Calculated properties

[PET-OMAD-S (machine-learned potential)] monoclinic HfO2 (P21/c), at 2 GPa: shear modulus (Hill average) = 104.2 GPa, Young's modulus (Hill average) = 262.6 GPa, Poisson's ratio (Hill average) = 0.260, longitudinal speed of sound in a polycrystal = 5.547 km/s, transverse speed of sound in a polycrystal = 3.160 km/s, elastic Debye temperature = 467.9 K [experimental value: HfO2 (P21/c) at ambient pressure: shear modulus 109.2 GPa (powder, sonic resonance at room temperature), Debye temperature 484 K (polycrystal, from elastic constants, from sonic-resonance elastic moduli); HfO2 (monoclinic, P21/c) at ambient pressure: Young's modulus 240 GPa (298 K); HfO2 (phase not stated) at ambient pressure: Poisson's ratio 0.25 (bulk value)]
[PBEsol] tetragonal Pt3Mo (I4/mmm): lattice constant a = 3.864 Å, lattice constant c = 7.996 Å, density = 18.95 g/cm³, mean distance to the nearest neighbour = 2.732 Å
[HISS] cubic Al4TiY (F-43m): calculated band gap = 0.0 eV
[r²SCAN+D3(BJ)-ATM] CsInCl3 (R-3): static dielectric constant = 12
[OFR2] orthorhombic B2NAs (Pmn2_1), on the lattice of B2NP: density of states within about 0.2 eV of the Fermi level = 0.043 states/eV per atom
[rev-vdW-DF2] orthorhombic AlCuZn (Ama2): calculated band gap = 0.0 eV
[vdW-DF-cx] trigonal diindium selenide (P-3m1): density of states within about 0.2 eV of the Fermi level = 0.294 states/eV per atom, mean Fermi velocity = 8.244 10⁵ m/s
[rVV10] rhombohedral Sc4S3 (R-3m) (remark: without LO-TO splitting): highest zone-center phonon = 320 cm-1
[PBEsol] hexagonal La2RbCsO4 (P-6m2): electron effective mass = 0.62 m_e
[PBEsol] orthorhombic SnZn2Cs4Si (Amm2): bulk modulus = 14 GPa
[HSE06] orthorhombic CoGdGe3 (Fmm2): volume = 17 Å³/atom
[HISS+SOC] AuCuHgSnS4 (I-4): electron effective mass = 0.12 m_e
[r2SCAN] Ti2VSi2 (P4/mbm): density of states within about 0.2 eV of the Fermi level = 0.495 states/eV per atom
[LDA] trigonal Cs3ClBr2 (P-3m1): electron effective mass = 0.38 m_e
[optB88-vdW] monoclinic NbOIBr2 (C2): electron effective mass = 3.71 m_e
[r2SCAN] hexagonal V4SiC2S (P-6m2), on the lattice of Ti4SiC2S: mean distance to the nearest neighbour = 2.230 Å, mean distance from the V site to its 3 nearest neighbours = 2.092 Å
[r2SCAN] monoclinic Ga3BAsSb2P (Pm): lowest optical phonon at the zone centre (negative if imaginary) = 52.11 cm⁻¹
[HSE06] rhombohedral CdZnSeTe (R3m): volume = 29 Å³/atom
[LDA] tetragonal Cd2ZnLa3 (P4/mmm), on the lattice of La3ZnIn2: calculated band gap = 0.0 eV
[HSE06] TaIr2Cu (Immm): calculated band gap = 0.0 eV
[LDA] rhombohedral TaLaC2 (R-3m): volume = 14 Å³/atom
[HSE06] tetragonal RuNiLaSi2 (I-4m2), on the lattice of LaNiRuGe2: lowest optical phonon at the zone centre (negative if imaginary) = 122.3 cm⁻¹
[EV93] rhombohedral GaIn3Zn2O8 (R-3m): electron effective mass = 0.23 m_e
[MS-B86bl] trigonal In2Au2Sb (P-3m1), -4.5% uniaxial strain along [11-20]: density of states within about 0.2 eV of the Fermi level = 0.386 states/eV per atom
[HSE06] PdGaSn (F-43m): elastic constant C44 = 27.60 GPa, Poisson's ratio (Hill average) = 0.377, longitudinal speed of sound in a polycrystal = 3.894 km/s, transverse speed of sound in a polycrystal = 1.732 km/s, elastic Debye temperature = 214.3 K
[AM05] RuCuGa2 (P4/mmm): density of states within about 0.2 eV of the Fermi level = 0.471 states/eV per atom, mean Fermi velocity = 5.568 10⁵ m/s
[r2SCAN] monoclinic HgZnTeSe (Cm): calculated smallest direct gap = 0.218 eV
[HSE06] tetragonal Mo8W (I4/mmm): calculated band gap = 0.0 eV
[r2SCAN] cubic Sr3SbBr3 (Pm-3m) (remark: without LO-TO splitting): highest zone-center phonon = 162 cm-1
[PBEsol] rhombohedral Al4Sr2BaO9 (R-3m): formation energy = -2.9 eV/atom
[PBEsol] tetragonal cadmium germanium diphosphide (P-4m2): volume = 22 Å³/atom [experimental value: CdGeP2 (I-42d): volume 22.15 Å³/atom (diffraction)]
[PBEsol] orthorhombic magnesium gallium selenide (Cmcm): density of states within about 0.4 eV of the Fermi level = 0.304 states/eV per atom, shear modulus (Hill average) = 20.98 GPa, Young's modulus (Hill average) = 57.18 GPa, Poisson's ratio (Hill average) = 0.363, longitudinal speed of sound in a polycrystal = 4.180 km/s, transverse speed of sound in a polycrystal = 1.940 km/s